Calculated properties

LDA gives trigonal LaZrNi2Ge2 [#164] (remark: doubtful: it includes the strain energy of another functional's geometry) an enthalpy of formation of -0.8 eV atom⁻¹.
r2SCAN predicts that monoclinic Tl2S [#12] has a volume per atom of 30 Å³/atom. When Tl2S (R3) is measured, the volume is 28.91 Å³/atom (diffraction).
LDA gives cubic LiVPtZn [#216] a volume per atom of 13 Å³/atom.
SevenNet-0 (machine-learned potential) predicts that tetragonal Y2CoPt3Si4 [#115] has an enthalpy of formation of -1.0 eV atom⁻¹.
PBEsol gives monoclinic HfO2 [#14] an average electron effective mass of 1.26 m₀.
PBEsol predicts that orthorhombic ordered Zr0.75Hf0.25O2 [#25] (+4.5% shear deformation between [100] and [010]) (remark: doubtful) has a hole effective mass (harmonic mean over directions) of 1.104 m₀.
PBEsol predicts that trigonal MoSeTe [#156] (lattice parameters set to MnSeTe values) has an electronic DOS in a window of about ±0.2 eV centered on the Fermi energy of 0.573 states/eV per atom and a mean Fermi velocity ⟨v_F⟩ of 1.725 10⁵ m/s.
r2SCAN predicts that rhombohedral Ti2NbCo6Ni3 [#160] (+0.5% equibiaxial strain in (11-20)) has a lattice parameter a of 5.089 Å, a c-axis length of 18.53 Å, a theoretical density of 8.647 g/cm^3, a mean NN distance of 2.444 Å, a distance from titanium to the closest atom in its first coordination shell of 2.484 Å and a d_max from Ti to its first coordination shell of 2.616 Å.
PBEsol predicts that trigonal LaErCu2Si2 [#164] has a total magnetic moment per atom of 0.5 μB per atom.
LDA gives monoclinic C14Cl8S2 [#14] an enthalpy of formation of 0.0 eV atom⁻¹.
r2SCAN predicts that orthorhombic BaCd2 [#74] has a bulk modulus B of 30 GPa.
HSE06 predicts that triclinic In2AlGaSe6 [#1] (uniaxial [001] strain of +1.5%) has a d_max from Se to its first coordination shell of 2.653 Å.
HSE06 gives Co5AlSi4 [P4/mmm] a total magnetic moment per atom of 0.4 μB per atom.
HSE06 predicts that orthorhombic CdMg2ZnTe4 [#25] has a calculated band-gap energy of 2.4 eV.
PBEsol gives hexagonal MoSe2 [#187] (at 1.5 GPa) an optical absorption threshold at 10 per micron of 1.865 eV, a reflectance (589 nm) of 43.08 %, an index of refraction at 589 nm of 4.633, a k at 589 nm of 0.911, an index of refraction at 193 nm of 1.243 and a k at 193 nm of 2.200. Experiment gives MoSe2 (2H, P63/mmc) at ambient pressure a refractive index of 4.93 (at 590 nm, Kramers-Kronig reflectivity).
PBEsol+DMFT predicts that orthorhombic MoPtAu [#65] has a largest long-lived d-shell local moment in the paramagnetic state of 0.158 μB, a maximum instantaneous local moment of a d shell of 1.802 μB and a quasiparticle mass enhancement of 1.097.
MACE-MPA-0 (machine-learned potential) predicts that monoclinic RuCo2Ni [#8] (at 16 GPa) has a volume per atom of 11 Å³/atom.
LDA (VWN) gives tetragonal Mg4RuAg3 [#123] a calculated band-gap energy of 0.0 eV.
PBEsol predicts that tetragonal BaSr2SnO [#123] has a single-crystal elastic constant C44 of 30.85 GPa, a polycrystalline Poisson's ratio ν (Hill average) of 0.207, a polycrystalline longitudinal elastic wave velocity v_l of 4.145 km/s, a transverse wave speed c_T in a polycrystalline solid of 2.520 km/s and a Debye temperature from elastic constants of 272.2 K.
LDA predicts that LaClAt2 [R3m] has a calculated minimum direct energy gap of 2.053 eV.
r2SCAN+D3(BJ) predicts that monoclinic AuCl3 [#14] (+3% shear deformation between [001] and [010]) has an optical absorption threshold at 10 per micron of 1.877 eV, a reflectance (589 nm) of 28.08 %, an index of refraction at 589 nm of 2.849, a k at 589 nm of 1.015, an index of refraction at 193 nm of 1.754 and a k at 193 nm of 0.489.
HSE06 predicts that MgZn6S7 [R3m] has an optical absorption threshold at 10 per micron of 4.626 eV, a reflectance (589 nm) of 15.67 %, an index of refraction at 589 nm of 2.310, a k at 589 nm of 0.000, an index of refraction at 193 nm of 3.164 and a k at 193 nm of 0.855.
PET-MAD-S 1.6 (machine-learned potential) predicts that ScAgHfS4 [Imma] has a lowest optical phonon frequency at Γ (imaginary shown as negative) of 58.58 cm-1.
PBEsol predicts that rhombohedral Ni3C [#167] has an enthalpy of formation of 0.0 eV atom⁻¹. Experimentally, Ni3C (hexagonal, R-3c) has a formation enthalpy of 36 kJ/mol (298 K).
HSE06 gives orthorhombic Cs3RbOI2 [#71] a calculated band-gap energy of 2.0 eV.
HSE06 predicts that trigonal SrMoTeO6 [#149] has a calculated minimum direct energy gap of 2.026 eV and a hole effective mass (harmonic mean over directions) of 1.503 m₀.
AM05 predicts that YAg [Cmcm] has an electronic DOS in a window of about ±0.2 eV centered on the Fermi energy of 0.945 states/eV per atom and a mean Fermi velocity ⟨v_F⟩ of 3.133 10⁵ m/s.
r2SCAN+D3(BJ) predicts that trigonal ordered In0.75Ga0.25Se [#156] (uniaxial [11-20] strain of -2.4%) has a calculated band-gap energy of 0.9 eV.
PBEsol predicts that tetragonal Ti3WRu3Co [#99] has an electronic DOS in a window of about ±0.2 eV centered on the Fermi energy of 0.610 states/eV per atom, a degree of spin polarisation around E_F of -9.98 %, a highest spin moment of any atom of 1.269 μB, a spin-orbit-induced magnetic anisotropy energy (positive for an easy axis) of 0.051 meV atom⁻¹, a K_MCA (> 0 for an easy axis) of 0.587 MJ/m³ and an orbital moment m_orb of the most strongly magnetic element of 0.081 μB.
r2SCAN+rVV10+SOC predicts that monoclinic Y5ScNi2Zn4 [#12] (+3% equibiaxial strain in (001)) has a calculated band-gap energy of 0.0 eV.
r2SCAN gives trigonal InGa5P2Sb4 [#156] (+0.75% equibiaxial strain in (0001)) a strain energy of 1.122 meV atom⁻¹ and an average in-plane normal stress (+ tensile, − compressive) of 0.960 GPa.
PBEsol predicts that Pb4SSe2Te [P-4m2] has an average electron effective mass of 0.54 m₀.